r2SCAN0 run on ordered Cs0.5K0.5NaSe (space group P4mm) finished: computed smallest valence-to-conduction band gap at the same k-point = 3.922 eV
HSE06 hybrid DFT run on SnCdSeTe (space group Pmc21) finished: computed E_g = 0.00 eV
r2SCAN meta-GGA run on Ti2WC2Si (space group P3m1) finished: enthalpy of formation = -0.61 eV atom⁻¹
rVV10 run on Mo2ZrS3Te3 (space group P3m1), using the Hf2ZrS3Te3 cell parameters finished: average nearest-neighbour interatomic distance = 2.685 Å, avg. NN distance at the Mo site (6 neighbors) = 2.682 Å
PBE0-1/3 run on CaTl2GeSe4 (space group I-42m) (remark: without LO-TO splitting) finished: maximum zone-center phonon frequency (no LO-TO splitting) = 281 cm-1
DFT (PBEsol) run on Mn2RuC6P6 (space group P-31m) (remark: not the ground state) finished: wavenumber of the lowest-lying optical phonon at the Brillouin zone centre (negative if imaginary) = 23.46 cm-1
r2SCAN meta-GGA run on K2AgI2Br (space group Immm) finished: D_calc = 3.920 g/cm³, average nearest-neighbour interatomic distance = 3.101 Å, a-axis lattice constant = 4.500 Å, lattice constant b = 6.946 Å, c = 14.09 Å, avg. NN distance at the Ag site (6 neighbors) = 3.177 Å
DFT-LDA run on BiSc3S2Te4 (space group R3m) finished: atomic volume = 26.5 A^3/atom
DFT (PBEsol) run on SrPb5Se6 (space group C2/m) (remark: without LO-TO splitting) finished: maximum zone-center phonon frequency (no LO-TO splitting) = 146 cm-1
SevenNet-0 (machine-learned potential) run on MgAgBi (space group P63mc) finished: atomic volume = 25.6 A^3/atom
DFT-LDA run on In4B2As3Sb3 (space group P3m1) (remark: doubtful) finished: density of electronic states g(E) within roughly 0.4 eV on either side of the Fermi level = 0.190 states/eV per atom
r2SCAN meta-GGA run on PbCd2Hg2Se5 (space group I-4m2) finished: D_calc = 6.551 g/cm³, average nearest-neighbour interatomic distance = 2.697 Å, a-axis lattice constant = 4.421 Å, c = 31.85 Å, avg. NN distance at the Pb site (4 neighbors) = 2.944 Å
DFT-LDA run on B2PBi (space group R3m), using the B2PSb cell parameters finished: density of electronic states g(E) within roughly 0.2 eV on either side of the Fermi level = 0.051 states/eV per atom
r2SCAN meta-GGA run on Zn2PtAg (space group Pmmm) finished: density of electronic states g(E) within roughly 0.2 eV on either side of the Fermi level = 0.284 states/eV per atom, Fermi-surface average of v_F = 10.15 10⁵ m/s, G_VRH = 40.54 GPa, Young's modulus (Voigt–Reuss–Hill average) = 110.8 GPa, Poisson's ratio ν_H in the Hill approximation = 0.366, longitudinal wave velocity of the polycrystalline aggregate = 3.983 km/s
DFT (PBEsol) run on wolframite-type indium orthovanadate (space group P2/c) finished: atomic volume = 11.0 A^3/atom [observed: InVO4 (Cmcm): volume = 13.53 Å³/atom (diffraction)]
PET-OMAD-S+D3(BJ) (machine-learned potential) run on AlZn3GaSe6 (space group R3m), using the ScZn3GaSe6 cell parameters finished: wavenumber of the lowest-lying optical phonon at the Brillouin zone centre (negative if imaginary) = 25.39 cm-1
SG4 run on Ti2GeSi3 (space group C2) finished: computed E_g = 0.00 eV
r2SCAN+rVV10+SOC run on ordered Mg0.75Cd0.25 (space group Pm-3m) (remark: doubtful) finished: Fermi-surface average of v_F = 10.60 10⁵ m/s
r2SCAN meta-GGA run on Mg2Cu2Al (space group Immm) finished: electron-phonon coupling parameter = 0.290, electron mean free path at 300 K = 18.08 nm
BEEF-vdW run on wurtzite InAs (space group P63mc) finished: atomic volume = 30.3 A^3/atom [observed: InAs (F-43m): volume = 27.79 Å³/atom (diffraction)]
PET-MAD-S 1.6 (machine-learned potential) run on cubic CaZrF6 (space group Fm-3m) (remark: without LO-TO splitting) finished: maximum zone-center phonon frequency (no LO-TO splitting) = 620 cm-1 [observed: highest zone-centre phonon = 637 cm⁻¹ (powder, 295 K, micro-Raman)]
r2SCAN meta-GGA run on LaCuO2 (space group P63/mmc), under biaxial strain of -0.5% in the (0001) plane finished: atomic volume = 18.0 A^3/atom [observed: unstrained LaCuO2 (R-3m): volume = 18.10 Å³/atom (diffraction)]
r2SCAN+D3(BJ) run on Se2S (space group C2), under biaxial strain of -1.2% in the (010) plane finished: energy relative to the unstrained structure = 1.538 meV per atom, half-trace of the in-plane stress tensor (compression negative) = -0.755 GPa
vdW-DF2 run on Ba2MgSi (space group Amm2) finished: enthalpy of formation = -0.24 eV atom⁻¹